Computed values

Task: estimate the r²SCAN+D3(BJ) result for NbTeSe4 (C2/c).
Answer: volume per atom 25 Å³ per atom

Task: estimate the LAK result for Ba2Sr2O3 (Cmm2).
Answer: volume per atom 30 Å³ per atom

Task: estimate the r²SCAN+D3(BJ)-ATM+SOC result for BiSbSe3 (P2/m).
Answer: volume per atom 28 Å³ per atom

Task: estimate the HISS result for Eu2PdCuP2 (P-6m2) (remark: without LO-TO splitting).
Answer: highest Γ-point phonon frequency 326 cm-1

Q: What does AM05 give for SrCo2In2 (I4/mmm)?
A: The calculated energy band gap is 0.0 eV.

Q: What does HSE06+BSE give for Sc2Hf2O7 (C2/m)?
A: The ground-state direct-exciton binding energy is 0.963 eV, the first bright exciton energy E_X is 5.446 eV and the RI at 589 nm (incl. excitons) is 2.053.

Task: estimate the r²SCAN result for CaPbSe2 (P4/mmm) (remark: doubtful).
Answer: ⟨ε_∞⟩ 10.69 and long-wavelength index of refraction (isotropic average) 3.269

Q: What does rVV10 give for VO2At (Cmcm) (remark: without LO-TO splitting)?
A: The highest Γ-point phonon frequency is 621 cm-1.

Q: What does r²SCAN give for Mn2AlIn3 (Fmmm)?
A: The ρ_calc is 6.296 g/cm^3, the average nearest-neighbour interatomic distance is 2.739 Å, the unit-cell parameter a is 5.826 Å, the lattice parameter b is 9.163 Å, the lattice constant c is 9.512 Å and the mean interatomic distance between aluminum and its 10 nearest neighbouring atoms is 2.989 Å.

Q: What does PBEsol give for Mg3ZnO4 (P4/nmm) ((001) plane strained biaxially by -2.25%)?
A: The elastic strain energy is 10.47 meV/atom and the direction-averaged in-plane stress σ_ip (positive for tension) is -8.175 GPa.

Q: What does r²SCAN give for In4NAs2Sb (R3m)?
A: The volume per atom is 27 Å³ per atom.

Q: What does r²SCAN give for SnSiGe2 (C2/m) (remark: without LO-TO splitting)?
A: The highest Γ-point phonon frequency is 386 cm-1.

Q: What does r²SCAN give for TiTe (Pnma)?
A: The lowest zone-center optical phonon frequency (negative if imaginary) is 77.68 cm-1.

Task: estimate the OFR2 result for Ta2WMo (Fm-3m).
Answer: ΔE_f -0.1 eV atom⁻¹

Task: estimate the PET-OMat-S (machine-learned potential) result for RuNiAg2 (Fm-3m) (remark: without LO-TO splitting).
Answer: highest Γ-point phonon frequency 195 cm-1

Q: What does PBEsol give for B6As3PSb2 (P1)?
A: The volume per atom is 14 Å³ per atom.

Task: estimate the PBEsol result for MgCdZnS3 (P3m1).
Answer: static dielectric constant 9

Q: What does OFR2 give for SnSi3 (Pmmn)?
A: The volume per atom is 23 Å³ per atom.

Task: estimate the TM result for Ta2Nb2VN5 (P-6m2).
Answer: D(E) averaged from about 0.2 eV below to about 0.2 eV above E_F 0.079 states/eV per atom

Task: estimate the optB86b-vdW result for NbV3C4 (Pmm2).
Answer: D(E) averaged from about 0.2 eV below to about 0.2 eV above E_F 0.708 states/eV per atom

Q: What does PBEsol give for AlSb (F-43m) (-1.2% biaxial strain in the (001) plane)?
A: The lowest zone-center optical phonon frequency (negative if imaginary) is 315.4 cm-1, the direction-averaged lattice contribution to the thermal conductivity at 300 K is 40.06 W m-1 K-1, the phonon thermal conductivity κ_ph in the plane normal to c at 300 K is 39.26 W m-1 K-1, the c-axis component of the lattice thermal conductivity tensor at 300 K is 41.67 W m-1 K-1 and the Tr(κ_L)/3 at 300 K with zero isotopic mass variance is 40.87 W m-1 K-1.
In experiments on AlSb (F-43m), the thermal conductivity is 60 W/(m K) (298 K, undoped). In experiments on unstrained AlSb (zincblende, F-43m), the thermal conductivity is 57 W/(m K) (298 K).

Q: What does HSE06 give for RbYS2 (P-3m1)?
A: The calculated energy band gap is 3.4 eV.
Measurements on RbYS2 (R-3m) find a band gap of 4.04 eV (doped, band edge in photoluminescence excitation).

Task: estimate the r²SCAN result for CaMg3Se4 (Cm) (at 3 gigapascals).
Answer: volume per atom 25 Å³ per atom

Task: estimate the PBEsol result for NbRh (P2/m) (at 9 gigapascals).
Answer: D(E) averaged from about 0.2 eV below to about 0.2 eV above E_F 0.952 states/eV per atom

Q: What does HSE06 give for Ba4ZnAu (P4/mmm)?
A: The ΔE_f is -0.2 eV atom⁻¹.

Q: What does r²SCAN give for NaAl2S3I (Cm) ((001) plane strained biaxially by -0.75%)?
A: The lowest zone-center optical phonon frequency (negative if imaginary) is 39.46 cm-1, the ⟨ε_∞⟩ is 3.719 and the long-wavelength index of refraction (isotropic average) is 1.928.

Task: estimate the LDA result for Zr3N (R-3c).
Answer: D(E) averaged from about 0.2 eV below to about 0.2 eV above E_F 0.827 states/eV per atom

Task: estimate the PBEsol result for Al3B2As5 (R3m) ((10-10) plane strained biaxially by -2.4%).
Answer: volume per atom 18 Å³ per atom

Task: estimate the r²SCAN result for Y3AsTe2 (P-3m1) ((0001) plane strained biaxially by +1.5%).
Answer: strain component in the direction normal to (0001) -1.532 %

Q: What does r²SCAN+rVV10 give for NiBiIn4 (P4/mmm)?
A: The D(E) averaged from about 0.4 eV below to about 0.4 eV above E_F is 0.456 states/eV per atom.

Q: What does HISS give for In2GeO (I-42d)?
A: The volume per atom is 21 Å³ per atom.

Q: What does PBEsol give for Cs2SiCl5I (I4mm)?
A: The m_e* is 0.57 m0.